DFT results

At the r²SCAN level, Cd3BiNAs2 (space group P-6m2) shows an a of 4.399 Å, a unit-cell edge length c of 11.07 Å, a density of 6.358 g/cc, a nearest-neighbor distance averaged over all atoms of 2.468 Å, a minimum distance from N to its nearest neighbors of 2.410 Å and a maximum first-shell N–neighbour separation r_max of 2.540 Å.
At the PBE+D3(BJ) level, Sn3SSe5 (space group P3m1) (+1% equibiaxial strain in (0001)) shows an a of 3.850 Å, a unit-cell edge length c of 17.72 Å, a density of 5.715 g/cc, a nearest-neighbor distance averaged over all atoms of 2.712 Å, a minimum distance from Se to its nearest neighbors of 2.728 Å and a maximum first-shell Se–neighbour separation r_max of 2.735 Å.
At the r²SCAN level, ordered Ge0.25Si0.75O2 (space group P3) (under 1.5 GPa) shows an a of 4.972 Å, a unit-cell edge length c of 8.712 Å, a density of 2.536 g/cc, a nearest-neighbor distance averaged over all atoms of 1.615 Å, a minimum distance from Si to its nearest neighbors of 1.597 Å and a maximum first-shell Si–neighbour separation r_max of 1.618 Å.
According to r²SCAN, delta-MoN (space group P63mc) (+1.5% equibiaxial strain in (0001)) has an a of 5.835 Å, a unit-cell edge length c of 5.589 Å, a density of 8.863 g/cc, a nearest-neighbor distance averaged over all atoms of 2.150 Å, a minimum distance from Mo to its nearest neighbors of 2.138 Å and a maximum first-shell Mo–neighbour separation r_max of 2.235 Å. Experiment gives unstrained MoN (hexagonal) a density of 9.2 g/cm³ (298 K). Experiment gives unstrained MoN (hexagonal, P63mc) a = 5.725, c = 5.608 Å (superstructure cell with doubled axes).
At the r²SCAN level, ordered Cd0.6Zn0.4Se (space group R3m) (+1% equibiaxial strain in (11-20)) shows an a of 4.215 Å, a unit-cell edge length c of 52.47 Å, a density of 5.378 g/cc, a nearest-neighbor distance averaged over all atoms of 2.554 Å, a minimum distance from Se to its nearest neighbors of 2.457 Å and a maximum first-shell Se–neighbour separation r_max of 2.663 Å.
At the PBEsol level, δ-TaNi3 (-2.4% uniaxial deformation along [001]) shows an a of 4.225 Å, a lattice parameter b of 5.087 Å, a unit-cell edge length c of 4.385 Å, a density of 12.58 g/cc, a nearest-neighbor distance averaged over all atoms of 2.471 Å and a minimum distance from Ni to its nearest neighbors of 2.458 Å. Experimentally, TaNi3 (Pmmn) has a = 4.25, b = 5.114, c = 4.542 Å (diffraction, on the paper's own axes).
At the r²SCAN level, ZrSiC2 (space group P63mc) shows an a of 3.307 Å, a unit-cell edge length c of 11.25 Å, a density of 4.466 g/cc and a nearest-neighbor distance averaged over all atoms of 1.974 Å.
According to r²SCAN, AgCuIn4 (space group I422) (+1% uniaxial deformation along [001]) has an a of 6.809 Å, a unit-cell edge length c of 5.435 Å, a density of 8.313 g/cc, a nearest-neighbor distance averaged over all atoms of 2.840 Å, a minimum distance from Cu to its nearest neighbors of 2.717 Å and a maximum first-shell Cu–neighbour separation r_max of 2.902 Å.
At the PBE level, LaCo3NiB (space group P6/mmm) shows an a of 5.104 Å and a unit-cell edge length c of 6.886 Å.
According to PBE, Cs3BiSbBr9 (space group P3m1) has an a of 8.184 Å, a unit-cell edge length c of 10.02 Å, a density of 4.138 g/cc and a nearest-neighbor distance averaged over all atoms of 3.063 Å.
According to PBE, IrMoO5 (space group Amm2) (+1.5% equibiaxial strain in (001)) has an a of 3.832 Å, a lattice parameter b of 3.995 Å, a unit-cell edge length c of 12.38 Å, a density of 6.449 g/cc, a nearest-neighbor distance averaged over all atoms of 1.913 Å and a minimum distance from O to its nearest neighbors of 1.782 Å.
At the PBE+D3(BJ) level, W2Mo2S7Se (space group Cm) (-2.4% biaxial strain in the (100) plane) shows an a of 25.22 Å, a lattice parameter b of 3.090 Å, a unit-cell edge length c of 5.351 Å, a density of 7.030 g/cc, a nearest-neighbor distance averaged over all atoms of 2.398 Å and a minimum distance from S to its nearest neighbors of 2.380 Å.
According to PBE, ordered Ba0.5Sr0.5RuO3 (space group Amm2) (-1.5% equibiaxial strain in (100)) has an a of 7.610 Å, a lattice parameter b of 3.233 Å, a unit-cell edge length c of 10.35 Å, a density of 6.827 g/cc, a nearest-neighbor distance averaged over all atoms of 2.126 Å and a minimum distance from O to its nearest neighbors of 1.961 Å.
At the PBE level, Cu2Cd5 (space group P63/mmc) (+0.75% uniaxial deformation along [0001]) shows an a of 8.347 Å, a unit-cell edge length c of 8.887 Å, a density of 8.537 g/cc, a nearest-neighbor distance averaged over all atoms of 2.701 Å, a minimum distance from Cu to its nearest neighbors of 2.638 Å and a maximum first-shell Cu–neighbour separation r_max of 3.158 Å.
At the r²SCAN level, ordered In0.5Ga0.25Al0.25N (space group Pm) (+1% uniaxial deformation along [010]) shows an a of 5.471 Å, a lattice parameter b of 3.370 Å, a unit-cell edge length c of 5.760 Å, a density of 5.980 g/cc, a nearest-neighbor distance averaged over all atoms of 1.966 Å and a minimum distance from Al to its nearest neighbors of 1.861 Å.
At the PBEsol level, Cs3Bi2Br9 (space group P-3m1) shows an a of 7.912 Å, a unit-cell edge length c of 9.810 Å, a density of 4.795 g/cc, a nearest-neighbor distance averaged over all atoms of 3.033 Å, a minimum distance from Cs to its nearest neighbors of 3.900 Å and a maximum first-shell Cs–neighbour separation r_max of 4.042 Å. Experimentally, it has a = 7.969, c = 9.858 Å (trigonal (I), 300 K, powder XRD) and a density of 4.65 g/cm³.